First-principles data

## Na4Ag2I5Cl (space group C2/m, no. 12)
HSE06 hybrid DFT results
lattice constant a: 7.853 Å
lattice parameter b: 13.13 Å
lattice parameter c: 7.859 Å
ρ_calc: 4.330 g/cc
mean NN distance: 2.927 Å
lattice angle β of the conventional cell: 112.3 deg

## TiRuAl (space group Amm2, no. 38)
r2SCAN meta-GGA results
lattice constant a: 7.997 Å
lattice parameter b: 5.223 Å
lattice parameter c: 8.818 Å
ρ_calc: 6.345 g/cc
mean NN distance: 2.583 Å

## Sc3InAl2N6 (space group Amm2), -2.4% uniaxial strain along [010]
HSE06 hybrid DFT results
lattice constant a: 4.451 Å
lattice parameter b: 4.334 Å
lattice parameter c: 13.09 Å
ρ_calc: 5.099 g/cc
mean NN distance: 2.091 Å
minimum distance from N to its nearest neighbors: 2.014 Å

## L10 FePt (space group P4/mmm), at 8 GPa
DFT (PBEsol) results
lattice constant a: 2.656 Å
lattice parameter c: 3.679 Å
ρ_calc: 16.05 g/cc
mean NN distance: 2.629 Å
minimum distance from Fe to its nearest neighbors: 2.629 Å
longest Fe bond length in the first coordination shell: 2.656 Å
lab value: FePt (CuAu type (L1_0), P4/mmm) at ambient pressure: a = 2.719, c = 3.722 Å (primitive tetragonal cell, c/a = 1.369); FePt (tetraferroplatinum, P4/mmm) at ambient pressure: density = 15.07 g/cm³

## orthorhombic potassium aluminate
r2SCAN meta-GGA results
lattice constant a: 5.418 Å
lattice parameter b: 10.88 Å
lattice parameter c: 15.47 Å
ρ_calc: 2.856 g/cc
mean NN distance: 2.003 Å
minimum distance from O to its nearest neighbors: 1.755 Å
lab value: a = 5.448, b = 10.916, c = 15.445 Å (diffraction, on the paper's own axes)

## nickel (space group Fm-3m, no. 225), uniaxial strain ∥ [111]: +1.5%
r2SCAN meta-GGA results
lattice constant a: 3.488 Å
ρ_calc: 9.191 g/cc
mean NN distance: 2.451 Å
minimum distance from Ni to its nearest neighbors: 2.451 Å
longest Ni bond length in the first coordination shell: 2.481 Å
mean lateral strain ε_lat: -0.329 %
lab value: unstrained Ni (cubic, Fm-3m): a = 3.52 Å (300 K); unstrained Ni (fcc, Fm-3m): density = 8.9 g/cm³ (298 K)

## C22H10Cl4N2 (space group P-1, no. 2)
r2SCAN+D3(BJ) results
lattice constant a: 7.199 Å
lattice parameter b: 8.603 Å
lattice parameter c: 8.775 Å
ρ_calc: 1.601 g/cc
mean NN distance: 1.239 Å
minimum distance from H to its nearest neighbors: 1.083 Å

## Ti6Co5Cu (space group Immm)
DFT (PBEsol) results
lattice constant a: 4.181 Å
lattice parameter b: 5.905 Å
lattice parameter c: 12.55 Å
ρ_calc: 6.915 g/cc
mean NN distance: 2.539 Å